DFT results

Formula & Symmetry & Case & Theory & Result & experiment \\
\hline
Zr$_{3}$Ir$_{2}$PdGaAl$_{2}$ & Amm2 & - & MS-PBEl & reflectance at 589 nm 55.40 %; refractive index at 589 nm 3.968; extinction coefficient at 589 nm 3.303; refractive index at 193 nm 1.318; extinction coefficient at 193 nm 2.232 & - \\
TiPd2 & I4/mmm & -1.5% uniaxial strain along [100] & MEAM (force field) & volume 15 Å³/atom & - \\
Ba$_{6}$Zn$_{2}$HgIn$_{3}$ & Immm & - & PET-OMat-S (machine-learned potential) & volume 38 Å³/atom & - \\
Hg$_{3}$Be$_{5}$S$_{7}$Se & P3m1 & - & DFT-PBEsol & theoretical smallest direct gap 0.351 eV & - \\
Hg3ZnSe4 & Amm2 & - & DFT-PBEsol & volume 27 Å³/atom & - \\
Rh2Co8Ni & C2/m & - & DFT-r2SCAN & lattice constant a 12.77 Å; lattice constant b 3.614 Å; lattice constant c 5.732 Å; density 9.663 g/cm³; mean distance to the nearest neighbour 2.459 Å; β of the conventional cell 107.1 ° & - \\
hexagonal WC & P-6m2 & - & DFT-r2SCAN & volume 10 Å³/atom & volume = 10.38 Å³/atom (300 K, diffraction) \\
SnZrV2Se8 & P2/m & at 1 GPa & OFR2 & magnetic moment 0.2 μB/atom & - \\